Calculated properties

At the r2SCAN+U level, Li2Fe4O7 (space group P21) shows a density of 3.59 g/cm3 and a formation energy with respect to competing phases of 86 meV atom⁻¹.
According to r2SCAN+rVV10, AuAg4SbTe4 (space group Cc) has an E_form of -0.04 eV/atom.
Measurements on Bi3AgS5 (C2/m) find a band gap of 0.6 eV (polycrystal, 295 K, diffuse reflectance absorption edge). According to HSE06, Bi3AgS5 (space group C2/m) has a computed minimum direct energy gap of 1.12 eV.
According to r2SCAN, YMg2Ni9 (space group R-3m) has a bulk modulus B of 149 GPa.
According to PBEsol, CuFeO5P (space group C2/c) has a density of 4.37 g/cm3.
According to HSE06, Cs4Ni3IrO8 (space group Amm2) has a HSE06 band gap of 1.13 eV.
According to r2SCAN+rVV10, RbAgB2Se4 (space group P2/m) has a density of 4.42 g/cm3 and a cohesive energy (E_coh) of 3.82 eV/atom.
At the r2SCAN level, HfRuSi (space group Ima2) shows an E_form of -0.99 eV/atom.
According to r2SCAN, MnTl2Se4 (space group I-4c2) has a maximum on-site magnetic moment of 4.22 Bohr magnetons, a saturation magnetization of 0.00 T and a FM stabilisation energy against the most favourable competing order of -35 meV per magnetic atom.
At the r2SCAN+rVV10 level, MoCl2F (space group C2/m) shows an E_form of -1.73 eV/atom.
At the r2SCAN level, BaPa2O6 (space group Immm) shows a density of 8.95 g/cm3, a formation energy with respect to competing phases of 82 meV atom⁻¹ and a cohesive energy (E_coh) of 7.25 eV/atom.
Measurements on FeOCl (Pmmn) find a density of 3.606 g/cm³ (single crystal, X-ray density). According to r2SCAN+U, iron oxychloride (space group Pca21) has a density of 2.78 g/cm3.
According to LDA, Er5Si2Sb2 (space group Cmce) has a density of 8.99 g/cm3 and a density of states at the Fermi energy of 0.74 per eV per atom.
According to HSE06, CoSI (space group F-43m) has a computed bandgap of 1.45 eV.
At the r2SCAN level, CoNiSe2 (space group Cm) shows a net spin moment of 0.00 μB per atom.
According to HSE06, on r2SCAN+rVV10's cells, MgNa2Te2 (space group P-3m1) has a ΔEg (HSE06) at 1% in-plane tensile strain of -110 meV.